formula, space group, theory, cell volume per atom [A^3/atom], experimental value
Cs4CuAgNb2S8, F222, DFT-r2SCAN, 32.2, -
orthorhombic Ti₃VC₃, "Cmcm, no. 63", DFT-PBEsol, 10.9, -
cubic Sc₃VIr₁₂, "Im3̄m, no. 229", DFT-r2SCAN, 14.8, -
monoclinic La₂PdZn, "P2₁/m, no. 11", DFT-r2SCAN, 26.7, -
tetragonal ScZr₅Ru₄, "P4/mmm, no. 123", r2SCAN+rVV10, 18.3, -
hexagonal Fe₆AlGaSi₄, "P6/mmm, no. 191", DFT-r2SCAN, 13.4, -
monoclinic Ba₂CdB₂O₆, "C2/m, no. 12", DFT-r2SCAN, 13.6, -
YbAuIn, P-62m, DFT-r2SCAN, 22.9, volume = 23.02 Å³/atom (diffraction)
monoclinic InGa₂P₃, "C2, no. 5", DFT-HSE06, 22.0, -
tetragonal Np₂SO, "P4/mmm, no. 123", DFT-PBEsol, 16.9, -
monoclinic CsRbH₂BrCl₃, "C2, no. 5", SCAN+rVV10, 28.5, -
tetragonal CsRbK₂Sr₄Bi₄, "I4mm, no. 107", DFT-HSE06, 48.0, -
Hf5ZrMnZn5, Imm2, DFT-r2SCAN, 17.4, -
TiHf2NbC4, R3m, DFT-PBEsol, 11.3, -
AgCuAl3, I4mm, DFT-r2SCAN, 15.1, -
monoclinic PtIBrCl, "C2, no. 5", DFT-r2SCAN, 29.9, -
orthorhombic Ti₅Re₃, "Pmm2, no. 25", SG4, 15.3, -
V2Mo2Al3, R-3m, PET-OMAD-S (machine-learned potential), 14.3, -
Hf3ZrPd4Ge4, Pm, PET-OMat-S+D3(BJ) (machine-learned potential), 16.6, -
V2AgS4, Imm2, DFT-r2SCAN, 19.3, -
orthorhombic SbVO₄, "Cmc2₁, no. 36", DFT-PBEsol, 12.5, -
Al9Ni4Pt2, R3, GAM, 14.6, -
tetragonal FeCo₈, "I4/mmm, no. 139", DFT-PBEsol, 10.5, -
Hg3InGa2Te3I3, P31m, DFT (LDA), 31.2, -
orthorhombic Ag₂SnTe₃, "Cmc2₁, no. 36", DFT-PBEsol, 32.4, -
Zr2MoSi2, P4/mbm, DFT-HSE06, 16.9, -
triclinic Y₆CoBr₁₀, "P1̄, no. 2", DFT-r2SCAN, 31.4, -
monoclinic Hg₃Te₂Se, "Pm, no. 6", Stillinger-Weber (force field), 31.8, -
rhombohedral Hf₈AlGa₃N₄, "R3̄m, no. 166", DFT-PBEsol, 15.2, -
tetragonal Pd₃Al, "P4/mbm, no. 127", DFT-PBEsol, 14.3, -
orthorhombic Nb₃Co₈Al, "Pmmm, no. 47", SevenNet-0 (machine-learned potential), 12.5, -
TiMo8, I4/mmm, DFT-r2SCAN, 15.6, -